First-principles data

When a Fe(Al) center in Li3Al2 (R-3m) (biaxial ε∥ = +1% in (0001) ({111} in cubic indices), 1/14 substitution) is calculated with DFT (PBE) (remark: doubtful: it includes the strain energy of another functional's geometry), the energy of substitution is 1.38 eV.

When GeSiO4 (C2) is calculated with MACE-MPA-0 (machine-learned potential), the cell volume per atom is 16.5 Å^3/atom.

We ran DFT-LDA on the (101) surface of Fe2B (I4/mcm) (6.4 Å film) and found that its workfunction is 4.30 eV. Measurements on Fe2B (I4/mcm) find a work function of 3.3 eV.

We ran CHGNet 0.3.0 (machine-learned potential) on a 2D sheet of B3PN2 (remark: doubtful: the cell and its end members may not have kept one structure) and found that its enthalpy of mixing from the two-dimensional end members BN and BP of the same structure type is 311.2 meV/atom.

We ran MACE-MPA-0 (machine-learned potential) on RhPd2 (C2/m) and found that its ΔEf is 0.07 eV per atom.

We ran PET-OMat-S+D3(BJ) (machine-learned potential) on HfSn2Se6 (C2/m) and found that its cell volume per atom is 25.4 Å^3/atom.

We ran MACE-MPA-0 (machine-learned potential) on MgCd4Se2Te3 (I-4m2) and found that its cell volume per atom is 33.3 Å^3/atom.

We ran DFT (PBEsol) on the (11-20) surface of HfNbC2 (R-3m) (slab thickness = 9.7 Å) (remark: doubtful: it includes the strain energy of another functional's geometry) and found that its surface energy γ is 3.63 J m-2.

When Ge substituting for B (site 2 of 2) in BN (P-6m2) (1 in 18) is calculated with HSE06@PBE, the calculated largest spacing between adjacent energy levels near the Fermi level is 2.172 eV, the calculated electronic gap between occupied and empty levels is 1.711 eV, the net spin magnetisation per cell is 1 Bohr magnetons and the maximum atom-resolved spin moment is 0.195 Bohr magnetons. In the lab, undoped BN (P-6m2) shows an optical gap of 6.04 eV (deep-UV cryogenic micro-photoluminescence of the exciton).

We ran SevenNet-l3i5+D3(BJ) (machine-learned potential) on pseudobrookite magnesium dititanate and found that its ΔEf is -3.03 eV per atom. Experimentally, it has a formation enthalpy of -2509 kJ/mol (298 K, NIST-JANAF thermochemical tables).

We ran SevenNet-l3i5 (machine-learned potential) on Ni2GeSi (Pmn21) (remark: without LO-TO splitting) and found that its ω_max(Γ) is 350 cm-1.

We ran r2SCAN meta-GGA on a 2D sheet of zinc(II) bromide and found that its EA is 3.32 eV.

When GeSi3 (Cm) is calculated with DFT (PBEsol), the a is 20.18 Å, the cell parameter along the b axis is 3.891 Å, the c lattice constant is 6.728 Å and the β (conventional cell) is 109.4 degrees.

When HfZrTi3MoN6 (Cm) is calculated with PET-OMat-S (machine-learned potential), the transverse sound velocity vt of the polycrystalline aggregate is 4.120 km s⁻¹ and the Debye temperature ΘD from the average sound velocity is 623.2 K.

When the (11-20) surface of SiGe (P3m1) (6.0 Å film, hydrogen-capped) is calculated with r2SCAN+SOC (remark: doubtful: it includes the strain energy of another functional's geometry), the E_surf with the bulk solid and H2 molecules as reference states is 0.223 J m-2.

We ran PBE+D3(BJ) on Sb2Se3 (Pnma) (remark: doubtful: the k-points may have missed a band edge, or a crossing of bands) and found that its calculated band-gap energy is 0.83 eV. In the lab, Sb2Se3 (Pnma) shows a band gap of 1.2 eV (orthorhombic, 0 K, approximate).

We ran DFT (PBEsol) on a neutral V(Si) center (site 3 of 4) in ZrTiSi4 (Amm2) (periodic cell with 54 atoms) and found that its mean outward NN displacement Δr around the defect is -0.027 Å and its maximum change in position of a host atom is 0.108 Å.

We ran DFT (PBEsol) on the (11-20) surface of Sr2N (R-3m) (9.6 Å film) and found that its density of states within about 0.2 eV of the Fermi energy is 0.413 states/eV per atom.

When α-germanium is calculated with DFT (PBEsol), the cell volume per atom is 22.8 Å^3/atom. Experimentally, it has a volume of 22.63 Å³/atom (diffraction).

When SnSiC2 (P3m1) is calculated with GLLB-SC, the me* is 0.38 m_e.

When a (110) film of Sn (about 10 Å thick, with In for the outermost Sn) is calculated with DFT (PBEsol), the density of states within about 0.2 eV of the Fermi energy is 0.544 states/eV per atom.

We ran optB88-vdW on a neutral V(O) center (next to 1 Nb and 2 Sb) in NbSbO5 (Cc) (28-atom supercell, elemental reference states) (remark: doubtful: it includes the strain energy of another functional's geometry) and found that its formation energy E_f is 3.24 eV.

We ran DFT (PBEsol) on the (010) surface of W2MoN3 (Cm) (8.6 Å film) and found that its workfunction is 4.54 eV.

When a neutral Al-on-Ga antisite (site 1 of 2) in InGaAlP3 (P3m1) (36-atom cell) is calculated with DFT (PBEsol), the mean outward NN displacement Δr around the defect is 0.005 Å and the maximum change in position of a host atom is 0.007 Å.

We ran SevenNet-0 (machine-learned potential) on Ti3Nb (I4/mmm) and found that its ΔEf is 0.03 eV per atom.

When the (0001) surface of InGaO3 (R-3) (slab thickness = 18.8 Å) is calculated with DFT (PBEsol), the EA is 4.58 eV.

We ran WC on Sr2HfRuO6 (I4/m) and found that its density of states within about 0.4 eV of the Fermi energy is 0.289 states/eV per atom, its electron spin polarization in an energy window around EF is -63.00 % and its maximum atom-resolved spin moment is 1.234 Bohr magnetons.

We ran B3LYP on a neutral As-on-P antisite in Al4PAs2Sb (P-42m) (64-atom cell) and found that its calculated largest spacing between adjacent energy levels near the Fermi level is 1.965 eV and its calculated electronic gap between occupied and empty levels is 1.965 eV.

When a neutral V(Al) center (site 1 of 3) in Al3BP4 (Cm) (periodic cell with 32 atoms) is calculated with DFT (PBE) (remark: doubtful: the cell, or its vacuum, may be too small for this result), the mean outward NN displacement Δr around the defect is 0.106 Å and the maximum change in position of a host atom is 0.652 Å.

We ran HSE06@PBE on a neutral P(As) center in Al4P3As (Amm2) (biaxially strained by -1.2% in the (001) plane, cell of 32 atoms) and found that its calculated largest spacing between adjacent energy levels near the Fermi level is 1.968 eV and its calculated electronic gap between occupied and empty levels is 1.968 eV.

We ran DFT (PBE) on Hf2ZrTiS8 (P2/m) and found that its calculated band-gap energy is 0.32 eV.

When the (11-20) surface of CdZn2S2Se (P3m1) (slab thickness = 5.9 Å) is calculated with vdW-DF, the calculated band-gap energy is 2.27 eV.